First-principles data

crystal & space group & system & experimental value & theory & remark & result \\
\hline
SnGeNBr & - & 2D form & - & DFT (PBE) & - & enthalpy of mixing from the two-dimensional end members Sn₂NBr and Ge₂NBr of the same structure type 5.649 meV per atom \\
Al₅Cu₂Ni₃ & C2/m & - & - & EAM (force field) & - & largest normal-mode wavenumber at the simulation cell's Brillouin-zone center 318.8 1/cm \\
half-Heusler MnPtSb & - & - & ordered moment 4.02 μB (for Mn, the spin part alone, by x-ray magnetic circular dichroism) & r2SCAN meta-GGA & - & density of states within about 0.4 eV of the Fermi energy 0.313 states/eV per atom; spin polarisation near the Fermi level 47.25 %; maximum local spin moment 4.125 μB \\
CuPt-type In₀.₅Ga₀.₅P & - & (112̄0)-oriented surface, 6.0 Å thick film & - & DFT (PBEsol) & - & mean nearest-neighbor separation 2.385 Å; film thickness measured between the outermost atomic centers 4.613 Å; minimum atomic pair distance r_min 2.319 Å \\
ordered Mg₀.₅Hg₀.₅S & R3m & neutral Mg-site vacancy, 28-atom simulation cell & - & DFT (PBEsol) & doubtful: the moment doesn't fit the electron count, so bands are partly filled on this k-mesh & total spin magnetic moment of the cell 0.585 μB; maximum local spin moment 0.071 μB \\
CdI2-type magnesium iodide & - & - & - & r2SCAN+D3(BJ) & - & elastic tensor component C44 5.29 GPa; VRH Poisson's ratio 0.252 \\
Co₂Cu₂Al & I4/mmm & - & - & EAM (force field) & - & atomic volume 12.4 Å^3/atom \\
Hf₄S₇O & P1 & substitutional Cl impurity at the S site (site 2 of 7), 14.3% Cl-doped & - & DFT (PBEsol) & - & lattice constant a 6.017 Å; b-axis lattice constant 6.009 Å; c-axis lattice parameter 6.305 Å; average distance from the dopant site to its 3 nearest neighbors 2.638 Å; relative change in mean atomic volume 0.052 % \\
ordered Sn₀.₅Ge₀.₅N & Ima2 & (010)-oriented surface, 3.8 Å thick film & - & HSE06+D3(BJ) & - & electron affinity (EA) 3.66 eV \\
WAlN₂ & P3m1 & (112̄0)-oriented surface, 7.4 Å thick film & - & DFT (PBE) & doubtful: it includes the strain energy of another functional's geometry & surface energy per unit area 1.41 J m-2 \\
LaIn₃ & Pm3̄m & - & - & DFT-LDA & - & density of states within about 0.2 eV of the Fermi energy 0.557 states/eV per atom \\
rutile magnesium fluoride & - & substitutional Ag impurity at the Mg site, +1.5% (001) epitaxial strain, dopant fraction 1/8 & - & DFT-LDA & - & total spin magnetic moment of the cell 1 μB; maximum local spin moment 0.583 μB \\
RhCoAl₂ & P4/mmm & - & - & DFT (PBE) & - & atomic volume 12.6 Å^3/atom \\
In2Te5 & I4/m & (100) surface, 8.0 Å film & - & PBE+D3(BJ) & - & electron affinity (EA) 3.86 eV \\
eitelite Na₂MgC₂O₆ & - & - & a = 4.96, c = 16.53 Å & r2SCAN meta-GGA & - & lattice constant a 4.929 Å; c-axis lattice parameter 16.25 Å \\
Ga6SeS5 & - & Cd substituting for Ga (site 3 of 6) in a sheet, 1 in 18 & - & HSEsol & doubtful & total spin magnetic moment of the cell 1 μB \\
nickel gallium sulfide & - & neutral Ga-site vacancy in a sheet, 28-atom simulation cell & - & r2SCAN meta-GGA & - & total spin magnetic moment of the cell 5 μB; maximum local spin moment 1.244 μB \\
Ca₂Mg₄AsN₃ & Cm & neutral interstitial Li, relative to the pure elements, supercell of 50 atoms & - & MACE-MPA-0 (machine-learned potential) & - & formation energy 0.11 eV \\
PtCuAl3 & P-3m1 & Co substituting for Al (next to 6 Al, 1 Cu and 4 Pt), 1 in 18 & - & DFT (PBE) & - & lattice constant a 4.221 Å; c-axis lattice parameter 10.19 Å; average distance from the dopant site to its 11 nearest neighbors 2.732 Å; relative change in mean atomic volume -0.313 % \\
γ-MoNi₃ & - & (100)-oriented surface, 6.4 Å thick film & - & DFT (PBE) & - & surface energy per unit area 2.24 J m-2 \\
BaMn₂P₂ & I4/mmm & (101)-oriented surface, 7.2 Å thick film & - & DFT (PBE) & doubtful: it includes the strain energy of another functional's geometry & surface energy per unit area 1.05 J m-2 \\
titanium monosilicide & Cmmm & - & - & DFT (PBEsol) & - & density of states within about 0.2 eV of the Fermi energy 0.600 states/eV per atom \\
YGa₂Sc₉N₁₂ & C2/m & - & - & DFT (PBE) & - & atomic volume 11.6 Å^3/atom \\
ordered Ga₀.₅Al₀.₅Sb & P3m1 & - & - & DFT (PBE) & - & lattice constant a 4.389 Å; c-axis lattice parameter 7.222 Å; density ρ 4.689 g cm⁻³; mean nearest-neighbor separation 2.691 Å; average distance between Al and its 4 nearest neighbours 2.695 Å \\